DFT results

Calculations on ZnWO4 [P2/c] with HSE06 yield a phonon thermal conductivity along a at 300 K from the BTE with HSE06 force constants of 3.58 W/m-K, a κ_lat along the b axis at 300 K from the phonon Boltzmann equation in HSE06 of 1.94 W/m-K, a HSE06 κph(300 K) along the crystallographic c axis from the Peierls–Boltzmann equation of 5.44 W/m-K, a phonon MFP at 50% of cumulative κL at 300 K from the HSE06 Boltzmann transport equation of 8.2 nm, a κL,avg (300 K, isotopically pure, BTE, HSE06) of 3.67 W/m-K and a relative weight of the four-phonon channel in the scattering of phonons that carry heat, from HSE06-based Boltzmann transport at 300 K of 11.2 %. Measurements on ZnWO4 (P2/c) find a thermal conductivity of 3.17 W/(m K) (along b, 300 K, steady-state longitudinal heat flow) and a thermal conductivity of 4.54 W/(m K) (along c, 300 K, steady-state longitudinal heat flow).
Calculations on MgTe [F-43m] with HSE06 yield a phonon thermal conductivity along a at 300 K from the BTE with HSE06 force constants of 17.69 W/m-K, a κ_lat along the b axis at 300 K from the phonon Boltzmann equation in HSE06 of 17.69 W/m-K, a HSE06 κph(300 K) along the crystallographic c axis from the Peierls–Boltzmann equation of 17.69 W/m-K, a phonon MFP at 50% of cumulative κL at 300 K from the HSE06 Boltzmann transport equation of 143.2 nm, a κL,avg (300 K, isotopically pure, BTE, HSE06) of 18.63 W/m-K and a relative weight of the four-phonon channel in the scattering of phonons that carry heat, from HSE06-based Boltzmann transport at 300 K of 20.0 %.
Calculations on MoTm₂O₆ [C2/c] with HSE06 yield a phonon thermal conductivity along a at 300 K from the BTE with HSE06 force constants of 2.33 W/m-K, a κ_lat along the b axis at 300 K from the phonon Boltzmann equation in HSE06 of 2.08 W/m-K, a HSE06 κph(300 K) along the crystallographic c axis from the Peierls–Boltzmann equation of 2.90 W/m-K, a phonon MFP at 50% of cumulative κL at 300 K from the HSE06 Boltzmann transport equation of 22.1 nm, a κL,avg (300 K, isotopically pure, BTE, HSE06) of 2.48 W/m-K and a relative weight of the four-phonon channel in the scattering of phonons that carry heat, from HSE06-based Boltzmann transport at 300 K of 5.8 %.
With HSE06, we obtain for Sc3CrO6 [R-3] (remark: without scattering by spins) a phonon thermal conductivity along a at 300 K from the BTE with HSE06 force constants of 19.65 W/m-K, a κ_lat along the b axis at 300 K from the phonon Boltzmann equation in HSE06 of 19.65 W/m-K, a HSE06 κph(300 K) along the crystallographic c axis from the Peierls–Boltzmann equation of 17.58 W/m-K, a κL,avg (300 K, isotopically pure, BTE, HSE06) of 18.99 W/m-K and a phonon thermal conductivity in the direction of highest conductivity at 300 K from HSE06 Boltzmann transport calculations of 19.65 W/m-K.